Q: What does MACE-MPA-0 (machine-learned potential) give for EuCd2SbAs (space group P3m1) (1 + 1 superlattice)?
A: The volume per atom is 27.9 Å³ per atom.

Q: What does DFT (PBE) give for MoWO6 (space group P21/m) (2 + 2 superlattice)?
A: The volume per atom is 14.5 Å³ per atom.

Task: estimate the r2SCAN meta-GGA result for ordered Ru2ZnSn0.5Ge0.5 (space group P4/mmm) (superlattice with 1/1 periodicity).
Answer: volume per atom 14.2 Å³ per atom

Task: estimate the PET-OMat-S (machine-learned potential) result for B1 CdO.
Answer: volume per atom 13.7 Å³ per atom
In experiments on it, the volume is 12.94 Å³/atom (diffraction).

Task: estimate the DFT (PBE) result for TiAu (space group P-3m1) (2 + 2 superlattice).
Answer: volume per atom 17.8 Å³ per atom
In experiments on TiAu (Pm-3m), the volume is 17.23 Å³/atom (diffraction).

Q: What does DFT (PBEsol) give for In6PNAs4 (space group Pmm2) (superlattice with 1/1 periodicity)?
A: The volume per atom is 25.2 Å³ per atom.

Q: What does DFT (PBE) give for ordered Hf0.25Zr0.25Ti0.5Ge (space group P2/m) (superlattice with 2/2 periodicity)?
A: The volume per atom is 17.9 Å³ per atom.

Task: estimate the DFT-LDA result for TiNbCrN3 (space group P-3m1).
Answer: volume per atom 9.3 Å³ per atom